## MgB2GeN4 (I-42m)
DD-r2SCANH results
theoretical direct gap Eg,dir: 5.115 eV

## Zn2Pb3S2Te3 (Imm2)
TASK results
theoretical direct gap Eg,dir: 1.331 eV

## C6H15N3O7 (P2_1), pressurized to 3 GPa
DSH results
theoretical direct gap Eg,dir: 8.425 eV

## C14H14Cl2CdN2O (P-1)
HSE06+D3 results
theoretical direct gap Eg,dir: 2.895 eV

## SrS3 (Aea2), +2.4% biaxial strain in the (001) plane
r2SCAN results
theoretical direct gap Eg,dir: 1.357 eV

## chalcopyrite copper aluminum sulfide (I-42d)
LC-ωPBE results
theoretical direct gap Eg,dir: 7.974 eV
expt.: band gap = 3.5 eV (chalcopyrite, 298 K)

## ZnCaO2 (Pmmn)
LDA results
theoretical direct gap Eg,dir: 2.889 eV

## C34H20F4O2 (P-1), pressurized to 3 GPa
HISS results
theoretical direct gap Eg,dir: 1.669 eV

## SiO2 (silicon dioxide) (P2_1/c)
HSE06 results
theoretical direct gap Eg,dir: 7.445 eV
mh* (harmonic average over directions): 3.236 m_e
expt.: SiO2 (P42/mnm): optical gap = 8.75 eV (single crystal, 290 K, optical absorption threshold)

## TiCdN2 (Pna2_1), fixed ZnTiN2 cell
HSE06 results
theoretical direct gap Eg,dir: 4.114 eV

## CdHgMg2Te4 (P3m1)
r2SCAN results
theoretical direct gap Eg,dir: 0.954 eV

## SrTiV2O8 (P-3m1), started as P-3m1
RS-DDH results
theoretical direct gap Eg,dir: 4.258 eV

## SnCdPb2S4 (P4mm), +1.5% biaxial (001) strain at constant perpendicular cell length
PBE0 results
theoretical direct gap Eg,dir: 1.161 eV

## CdPb4Te5 (C2/m), fixed Pb4ZnTe5 cell
HSE06 results
theoretical direct gap Eg,dir: 1.453 eV

## C8H21NO4S (P-1)
HSE06+D3(BJ) results
theoretical direct gap Eg,dir: 7.718 eV

## ScSb3Se4Te2, 2D slab, ΔL/L0 = +3% along the in-plane direction orthogonal to a shortest lattice vector, other dimensions clamped
r2SCAN results
theoretical direct gap Eg,dir: 1.415 eV

## C7H11NO4 (P2_1), pressurized to 1 GPa
HSE06+D3(BJ) results
theoretical direct gap Eg,dir: 6.357 eV

## MgSbF5 (P-1), fixed MgAuF5 cell
r2SCANh results
theoretical direct gap Eg,dir: 3.547 eV

## Ag3AsO4 (silver orthoarsenate) (R3c), under uniaxial strain of +1% in the [11-20] direction
LDA results
remark: doubtful: the gap is so narrow that the bands may be crossed or inverted
theoretical direct gap Eg,dir: 0.171 eV
expt.: Ag3AsO4 (P-43n): optical gap = 1.55 eV (from a Tauc plot for direct transitions, at an unstated temperature, by diffuse reflectance, on a powder)

## C10H6Cl2N2S2 (P-1), pressurized to 4 GPa
TASK results
theoretical direct gap Eg,dir: 2.847 eV

## AuNaCaGeS4 (C2), fixed CaAgAuGeS4 cell
HSE06 results
theoretical direct gap Eg,dir: 2.276 eV

## SnS3 (P2_1/m), pressurized to 1.5 GPa
GW (G0W0 from HSE06) results
theoretical direct gap Eg,dir: 0.850 eV
median energy of optical excitations: 2.774 eV

## Cs4CdZnGe2 (C2/m)
GLLB-SC results
theoretical direct gap Eg,dir: 1.254 eV

## InB3N2As2 (Pmm2)
HSEsol results
theoretical direct gap Eg,dir: 0.572 eV

## MgCl2, sheet, +1% biaxial strain in its plane
GW (G0W0 from r2SCAN) results
remark: doubtful
theoretical direct gap Eg,dir: 10.02 eV

## Ga4Te2SeS (R3m)
r2SCAN+D3(BJ) results
theoretical direct gap Eg,dir: 0.968 eV

## BiSbOS2 (Cmc21)
PBEsol results
theoretical direct gap Eg,dir: 1.099 eV

## InAlSc2S6 (Cm), fixed Sc2AlInSe6 cell
rev-vdW-DF2 results
theoretical direct gap Eg,dir: 1.369 eV

## C6H2Cl2N2O (P2_12_12_1), fixed C6H2Br2N2O cell
DD-r2SCANH results
theoretical direct gap Eg,dir: 4.485 eV

## C15H15N3O2 (P-1), pressurized to 1 GPa
vdW-DF2 results
theoretical direct gap Eg,dir: 1.411 eV

## InS (indium(II) sulfide) (P6_3/mmc)
DD-r2SCANH results
theoretical direct gap Eg,dir: 2.193 eV
expt.: InS (Pnnm): smallest direct gap = 2.44 eV (single crystal, 300 K, optical measurements)

## C10H10Cl2CdN6O2 (P-1)
M11 results
theoretical direct gap Eg,dir: 9.007 eV